- Bi2 Br3 F3 (P1, #1), nonmagnetic calculation: PBE volume 26 Å^3/atom
- Cs2 Se3 Zr1 (Cmcm, #63): HSEsol volume 36 Å^3/atom
- Ga1 Pt1 Y1 (P-62m, #189): r2SCAN volume 20 Å^3/atom
- Ba2SrSnN (Imma): r2SCAN+rVV10 volume 32 Å^3/atom
- Al2 Be1 Se4 (R3m, #160): HSEsol volume 21 Å^3/atom
- C1 Ga1 Ti1 V1 (P-3m1, #164): r2SCAN volume 13 Å^3/atom
- Ca1 Nb3 O6 (Immm, #71): r2SCAN volume 12 Å^3/atom
- CuGa2Se3Br (Cm): r2SCAN+rVV10 volume 24 Å^3/atom
- C1 Li1 (Immm, #71): r2SCAN volume 12 Å^3/atom [lab value: volume 11.99 Å³/atom (diffraction)]
- Ba8 O18 (Fmmm, #69): r2SCAN volume 16 Å^3/atom
- Al1 Cu1 Li4 Se4 (P21/m, #11): r2SCAN+rVV10 volume 18 Å^3/atom
- Au1 Bi1 Cs2 K2 (P-6m2, #187): r2SCAN+rVV10 volume 41 Å^3/atom
- F4 O4 Th1 Xe1 (F-43m, #216): r2SCAN+rVV10 volume 31 Å^3/atom
- Fe1 Lu2 Mn1 O6 (P21/c, #14): r2SCAN+U volume 11 Å^3/atom
- Co1 F2 (C2/m, #12): r2SCAN+U volume 11 Å^3/atom [lab value: Co1 F2 (P42/mnm): volume 11.68 Å³/atom (293 K, diffraction)]
- Ba1 C2 Cd1 O6 (R-3c, #167): r2SCAN volume 14 Å^3/atom
- vacancy-ordered double perovskite K2PdCl6: r2SCAN+rVV10 volume 25 Å^3/atom [lab value: volume 24.86 Å³/atom (diffraction)]
- NbMn2Co4Ge (P4/mmm): r2SCAN volume 12 Å^3/atom
- Br6 Mg2 Sr1 (P-31m, #162): HSE06+D3 volume 29 Å^3/atom
- V (Pm-3n, #223), nonmagnetic calculation: PBE volume 14 Å^3/atom [lab value: V (Im-3m): volume 13.73 Å³/atom (diffraction)]
- Cl1 Ge1 N1 (Pmn21, #31): rev-vdW-DF2 volume 19 Å^3/atom
- Ge1 Sr1 (Pnma, #62): r2SCAN volume 29 Å^3/atom [lab value: Ge1 Sr1 (Cmcm): volume 28.46 Å³/atom (diffraction)]
- Al1 Mo2 O6 V1 (R32, #155): r2SCAN+U volume 11 Å^3/atom
- Cu1 O6 Ru1 Sr2 (I4/m, #87): r2SCAN volume 12 Å^3/atom